{"formula": "LaAl₄", "sg": "I4/mmm", "xc": "PET-OMat-S (machine-learned potential)", "remark": "without LO-TO splitting", "highest-frequency Γ mode without LO–TO splitting [1/cm]": 363}
{"formula": "Cu₂GaScO₄", "sg": "P3̄m1", "xc": "LDA (VWN)", "calculated band-gap energy [eV]": 1.1}
{"formula": "ordered Hg₀.₅Cd₀.₅Se₀.₅Te₀.₅", "sg": "Amm2", "xc": "SevenNet-l3i5 (machine-learned potential)", "remark": "doubtful: it relaxed to a cell whose proportions differ from the given one's by over 8%", "formation energy per atom [eV per atom]": -0.2}
{"formula": "CaBeO₄", "sg": "P2₁/c", "xc": "DFT (PBEsol)", "calculated band-gap energy [eV]": 2.3}
{"formula": "K₄ZnP₂", "sg": "C222₁", "case": "+3% equibiaxial strain in (001)", "xc": "r2SCAN meta-GGA", "average electron effective mass [m_0]": 0.27}
{"formula": "wurtzite GaSb", "sg": "P63mc", "xc": "PBE+D3(BJ)", "lowest Γ-point phonon frequency excluding acoustic modes (imaginary reported as negative) [1/cm]": 33.49}
{"formula": "2H-gallium(III) arsenide", "case": "-2.4% equibiaxial strain in (0001)", "xc": "PET-OMat-S+D3(BJ) (machine-learned potential)", "E(ε) − E(0) [meV/atom]": 13.67, "average in-plane stress (tensile positive) [GPa]": -4.097}
{"formula": "fluorite-type LaH2", "sg": "Fm-3m", "xc": "r2SCAN meta-GGA", "atomic volume [Å³ per atom]": 15, "measured": "volume = 15.09 Å³/atom (diffraction)"}
{"formula": "CrMoC2", "sg": "P4/mmm", "xc": "LAK", "calculated band-gap energy [eV]": 0.0}
{"formula": "Mg₃P₂ (magnesium phosphide)", "sg": "P3̄m1", "xc": "DFT (PBE)", "formation energy per atom [eV per atom]": -0.7, "measured": "Mg3P2 (Ia-3): formation enthalpy = -464.6 kJ/mol (298 K, relative to white phosphorus)"}
{"formula": "Ta3NbRu4", "sg": "I4/mmm", "case": "at 16 GPa", "xc": "DFT (PBE)", "change in cell volume [%]": -5.666}
{"formula": "HfSSe", "sg": "P3̄m1", "case": "P3̄m1 ordering, 38% unlike pairs", "xc": "optB88-vdW", "ΔE relative to the P3m1 ordered structure (25% unlike pairs) [meV/atom]": -3.132}